## YNbSe4 (P-6m2), on the lattice of ScNbSe4
PBE+D3(BJ) results
remark: without LO-TO splitting
top zone-centre optical mode: 282 cm-1

## InGaN2 (Cm), under uniaxial strain of -1.5% in the [001] direction
DFT-PBEsol results
longest N–neighbour distance in the first coordination sphere: 2.182 angstrom
mean transverse normal strain: 0.375 %

## NbMoN2 (P-3m1), +1% equibiaxial strain in (11-20)
DFT-PBEsol results
strain perpendicular to the (11-20) plane: -0.731 %

## MnVBi2Br2 (Pm)
SevenNet-0 (machine-learned potential) results
remark: not the ground state; without LO-TO splitting
top zone-centre optical mode: 214 cm-1

## LuAgS2 (I41/amd), -0.8% equibiaxial strain in (100)
DFT-PBEsol results
remark: without LO-TO splitting
top zone-centre optical mode: 309 cm-1

## Ru4Ge3Si (R3), +2% equibiaxial strain in (0001), other strain components zero
DFT (r2SCAN) results
computed min. direct gap: 0.253 eV

## Mn2Fe3Pt3 (Pmm2)
PET-OMat-S (machine-learned potential) results
enthalpy of formation: -0.12 eV per atom

## HfZr3Cu2 (P2/m), shear strain of +4.5% between the [001] and [010] directions
DFT-PBE results
mean nearest-neighbor separation: 2.810 angstrom
minimum first-shell coordination distance d_min of Cu: 2.795 angstrom
longest Cu–neighbour distance in the first coordination sphere: 3.284 angstrom

## 3R-MoS2 (R3m), 1 GPa
GW (G0W0@PBE) results
computed E_gap: 1.05 eV

## Al4Se3S (P3m1)
PBE+D3(BJ) results
computed min. direct gap: 2.237 eV

## HgRuP2 (R3m), 3 GPa
DFT-PBE results
density of electronic states g(E) within roughly 0.2 eV on either side of the Fermi level: 0.767 states/eV per atom
average electron speed at the Fermi level: 3.860 10⁵ m/s

## Ba3HfSn2O9 (Cmmm)
DFT (r2SCAN) results
enthalpy of formation: -2.93 eV per atom

## AgCuAl2 (P2/m), +2.4% equibiaxial strain in (001)
DFT (r2SCAN) results
cell volume per atom: 15.3 Å³ per atom

## Hf2WTiO8 (Pm), -0.8% equibiaxial strain in (001)
DFT-PBEsol results
magnetic moment: 0.00 μB per atom

## Cs4Au6S5 (P31m)
DFT-PBEsol results
reciprocal of the direction-averaged inverse hole effective mass: 2.668 m_0

## Nb2Mo2Se3Te5 (P3m1)
rev-vdW-DF2 results
enthalpy of formation: -0.49 eV per atom

## Na2ZnGeO4 (Pmm2)
SCAN results
computed E_gap: 0.19 eV

## Hf2Nb2Mo2C5 (Cm)
rSCAN results
density of electronic states g(E) within roughly 0.4 eV on either side of the Fermi level: 0.337 states/eV per atom

## MoO3 (Pna21), shear strain of +1.5% between the [001] and [010] directions
DFT (r2SCAN) results
electron effective mass: 0.49 m_0

## In2PSb (R3m), shear strain of +3% between the [1-100] and [11-20] directions
vdW-DF results
strain energy per atom: 1.936 meV/atom
shear stress τ: 0.636 GPa

## NiV2 (Fm-3m)
DFT-PBE results
density of electronic states g(E) within roughly 0.2 eV on either side of the Fermi level: 1.928 states/eV per atom
average electron speed at the Fermi level: 2.307 10⁵ m/s
elastic stiffness c11: 186.5 GPa
elastic stiffness c12: 147.9 GPa
elastic stiffness c44: -5.87 GPa

## Rb3FeTi7O17 (Cm)
PBE+U results
a: 16.19 angstrom
unit-cell parameter b: 3.862 angstrom
c-axis lattice parameter: 12.18 angstrom
β angle of the conventional unit cell: 96.70 degrees

## Cs2Zn3N2Te (P6/mmm)
DFT-PBE results
enthalpy of formation: -0.17 eV per atom

## Cs2PtC2 (P-3m1)
optB88-vdW results
cell volume per atom: 29.8 Å³ per atom
observed: volume = 28.71 Å³/atom (diffraction)

## WVS4 (P-6m2)
PBE+D3(BJ) results
density of electronic states g(E) within roughly 0.2 eV on either side of the Fermi level: 0.303 states/eV per atom
spin polarization near E_F: -38.28 %
largest on-site spin moment: 0.709 μ_B

## Ba2TiNbO6 (P4/mmm), -2% equibiaxial strain in (001)
DFT-PBE results
cell volume per atom: 13.2 Å³ per atom

## MoReSe4 (Cm)
DFT (r2SCAN) results
remark: doubtful: it includes the strain energy of another functional's geometry
enthalpy of formation: -0.45 eV per atom

## Hf2ZrNbN4 (P3m1), 5 GPa
RPBE results
computed E_gap: 0.00 eV

## Ca3AsBiO7 (I4mm), with the lattice vectors of Ca3AsTaO7
PBE+D3(BJ) results
density of electronic states g(E) within roughly 0.4 eV on either side of the Fermi level: 0.124 states/eV per atom

## SnBeS2 (P-6m2)
PW91 results
reciprocal of the direction-averaged inverse hole effective mass: 1.264 m_0

## ScSbO4 (P-4m2)
MACE-MPA-0 (machine-learned potential) results
enthalpy of formation: -2.29 eV per atom

## vacancy-ordered double perovskite Cs2ZrCl6
DFT (r2SCAN) results
computed E_gap: 4.11 eV
observed: Cs2ZrCl6 (Fm-3m): optical gap = 4.77 eV (nanostructure, UV-visible absorption onset)